First-principles data

[r²SCAN] BaIn₂O₄ (Fd3̄m): calculated bandgap = 2.14 eV; vs measured: BaIn2O4 (monoclinic, P21/c): band gap = 2.8 eV (powder, diffuse reflectance)
[r2SCANh] Pb2ThTiO6 (P4mm): calculated bandgap = 3.01 eV
[r2SCAN+rVV10] ZnMnTe2 (P4/nmm): magnetization M = 0.00 μB per atom
[r²SCAN] AgTiF₆ (C2): calculated minimum direct band gap = 0.62 eV